Crystal; Space group; Case; Functional; Remark; Result; observed
ST12 germanium; -; -; DFT-r2SCAN; -; "unit-cell edge length a 5.948 angstrom; length of lattice vector c 7.101 angstrom; mass density 5.761 g cm⁻³; average nearest-neighbor distance ⟨dNN⟩ 2.484 angstrom; average distance between Ge and its 4 nearest neighbours 2.495 angstrom"; a = 5.93, c = 6.98 Å (diffraction), density 5880 kg/m³, or 5.88 g/cm³ (γ, tP12, metastable, decompressed from high pressure)
Sc6CdIn; P-6m2, #187; mercury-for-indium substitution (Hg(In)), 1 in 6; DFT-r2SCAN; doubtful; density of electronic states g(E) within roughly 0.4 eV on either side of the Fermi level 1.228 states/eV per atom; -
Ti2SnO6; C222, #21; -; rigid-ion Morse (force field); -; "isotropic shear modulus μ (Hill approximation) 12.92 GPa; isotropic Young's modulus in the Voigt–Reuss–Hill (VRH) scheme 36.85 GPa; ω_max(Γ) of the simulation cell 947.1 cm^-1"; -
TaW2Si6; C2/m, #12; manganese-for-tungsten substitution (Mn(W)), 1 in 6; MACE-MPA-0 (machine-learned potential); -; substitutional energy 0.43 eV; -
rutile MnF2; P42/mnm; (001) surface, 6.6 Å film; PBEsol+U; not the ground state; net magnetization 1.67 μB/atom; -
Y2Se3; -; neutral Se vacancy (6-fold site) in a sheet, 35-atom cell; HSE06@PBE; -; conduction band minimum below the vacuum level 4.16 eV; -
LiPt3CdZn3; P-4m2, #115; -; DFT (LDA); -; density of electronic states g(E) within roughly 0.4 eV on either side of the Fermi level 0.329 states/eV per atom; -
LiYGa4; P-6m2, #187; -; DFT-PBEsol; -; density of electronic states g(E) within roughly 0.2 eV on either side of the Fermi level 0.101 states/eV per atom; -